DFT results

scheelite-type potassium tetraoxoruthenate(VII) was studied in PET-OMat-S (machine-learned potential), where its volume equals 18.1 Å³ per atom. Experiment gives KRuO4 (I41/a) a volume of 17.03 Å³/atom (diffraction).